Simulation summary

According to DFT-PBE, the Ag_{Cu} defect in CuOsO3 (R-3c, no. 167) (sublattice concentration 1/8) has a near-Fermi-level density of states (DOS, window half-width ≈ 0.4 eV) of 0.698 states/eV per atom. At the DFT-PBE level, the V3Mn (010) surface (Cmmm, no. 65) (8.5 Å thin film) (remark: doubtful) shows a specific surface energy of 2.65 J/m2. According to DFT-PBE, Na2LiSn (P63/mmc, no. 194) has a lowest optical-branch frequency at the BZ center (negative for an imaginary mode) of 48.21 1/cm. According to PET-OMAD-S+D3(BJ) (machine-learned potential), the Se_{W}⁰ defect (site 2 of 4) in W4Se5Te3 (P3m1, no. 156) (36 atoms per supercell, pure elements as reference) has a formation energy of 3.20 eV. According to DFT (r2SCAN), the Y3In2N5 (11-20) surface (R-3m, no. 166) (5.2 Å thin film) has a specific surface energy of 2.29 J/m2. According to DFT-PBEsol, the ZrSiN2F2 (010) surface (Fdd2, no. 43) (9.8 Å thin film) has a specific surface energy of 0.93 J/m2. At the DFT-PBEsol level, the S_{Br} defect in NaTiNBr (R3m, no. 160) (with 25% sulfur) shows a near-Fermi-level density of states (DOS, window half-width ≈ 0.4 eV) of 0.505 states/eV per atom, a spin polarisation near the Fermi level of 23.17 %, a net μ_spin per cell of 1.551 μ_B and a largest local spin magnetic moment μ_spin of 0.449 μ_B. At the DFT-PBE level, NiAl4 (I4/m, no. 87) shows a near-Fermi-level density of states (DOS, window half-width ≈ 0.2 eV) of 0.406 states/eV per atom. According to DFT (LDA), I-Cu2WS4 has a calculated minimum vertical band gap of 1.693 eV. According to PET-OMat-S (machine-learned potential), the (100) surface of Lu2Pd2In (P4/mbm) (7.6 Å film) has a specific surface energy of 1.17 J/m2. According to DFT (r2SCAN), CoIrPt4Ni2Si8 (Cm) has a calculated band-gap energy of 0.00 eV. According to DFT (r2SCAN), TlPbI3 (Cmcm, no. 63) has a volume per atom of 42.3 Å3/atom. Experiment gives TlPbI3 (Cmcm) a volume of 40.81 Å³/atom (diffraction).